Simulation summary

At the GGA-PBE level, a (100)-oriented surface of orthorhombic MoNb [Cmmm, No. 65] (11.3 Å film) shows a D(E) averaged from about 0.2 eV below to about 0.2 eV above E$_F$ of 1.290 states/eV per atom.
According to LDA, a (001)-oriented surface of B20 SnRh (10.2 Å film) has a D(E) averaged from about 0.2 eV below to about 0.2 eV above E$_F$ of 0.527 states/eV per atom.
At the LDA level, a (10$\bar{1}$0) slab of CuSn (about 11 Å thick, with Bi for the outermost Sn) (remark: doubtful) shows a D(E) averaged from about 0.2 eV below to about 0.2 eV above E$_F$ of 0.401 states/eV per atom.
At the GGA-PBEsol level, a (11$\bar{2}$0)-oriented surface of rhombohedral AlCuTe$_2$ [R$\bar{3}$m, No. 166] (5.9 Å film) shows a D(E) averaged from about 0.2 eV below to about 0.2 eV above E$_F$ of 0.418 states/eV per atom.
According to RPBE, a (001)-oriented surface of monoclinic TiGeSi [C2/c, No. 15] (10.9 Å film) has a D(E) averaged from about 0.2 eV below to about 0.2 eV above E$_F$ of 0.657 states/eV per atom.
According to LDA, a (001)-oriented surface of orthorhombic Co$_2$C [Pnnm, No. 58] (7.1 Å film) has a D(E) averaged from about 0.2 eV below to about 0.2 eV above E$_F$ of 1.454 states/eV per atom.
At the LDA level, a freestanding sheet of hexagonal VSSe [P6$_3$mc, No. 186] (1 layer) (remark: doubtful) shows a D(E) averaged from about 0.2 eV below to about 0.2 eV above E$_F$ of 0.886 states/eV per atom.
According to r²SCAN, a (110)-oriented surface of tetragonal Ni$_2$LaSiGe [I4mm, No. 107] (8.2 Å film) has a D(E) averaged from about 0.2 eV below to about 0.2 eV above E$_F$ of 0.641 states/eV per atom.
Measurements on Ni (Fm-3m) find an ordered moment of 0.6 μB (for Ni, reduced to saturation at 0 K). According to LDA, Ni has a D(E) averaged from about 0.2 eV below to about 0.2 eV above E$_F$ of 1.600 states/eV per atom, an average v$_F$ of 2.954 10⁵ m/s, a spin polarisation of the electronic states near the Fermi level of -79.20 % and a maximum local spin moment of 0.638 Bohr magnetons.
According to GGA-PBEsol, a (111)-oriented surface of Nb (12.3 Å film) has a D(E) averaged from about 0.2 eV below to about 0.2 eV above E$_F$ of 1.117 states/eV per atom.
At the GGA-PBEsol level, a (11$\bar{2}$0)-oriented surface of hexagonal WN [P$\bar{6}$m2, No. 187] (8.6 Å film) shows a D(E) averaged from about 0.2 eV below to about 0.2 eV above E$_F$ of 0.512 states/eV per atom.
According to optB86b-vdW, the (001) surface of Ni3Ga2Sn2 [C2/m] (14.7 Å film) has a D(E) averaged from about 0.2 eV below to about 0.2 eV above E$_F$ of 0.400 states/eV per atom.
According to PBEsol+SOC, the (100) surface of IrPtGe2 [Pmn21] (5.5 Å film) (remark: doubtful) has a D(E) averaged from about 0.2 eV below to about 0.2 eV above E$_F$ of 0.493 states/eV per atom.
At the PBE+D3(BJ) level, a freestanding sheet of monoclinic ReMoW$_2$S$_8$ [Pm, No. 6] (1 layer) shows a D(E) averaged from about 0.2 eV below to about 0.2 eV above E$_F$ of 0.525 states/eV per atom.
At the PBE+rVV10L level, a (100) film of Fe4Ni (about 12 Å thick ({211} on the underlying cubic axes), with Ru for the outermost Fe) shows a D(E) averaged from about 0.2 eV below to about 0.2 eV above E$_F$ of 1.393 states/eV per atom, a spin polarisation of the electronic states near the Fermi level of -2.85 % and a maximum local spin moment of 2.450 Bohr magnetons.
At the GGA-PBEsol level, a (11$\bar{2}$0)-oriented surface of rhombohedral Zn$_2$Cu$_5$ [R$\bar{3}$m, No. 166] (5.3 Å film) shows a D(E) averaged from about 0.2 eV below to about 0.2 eV above E$_F$ of 0.312 states/eV per atom.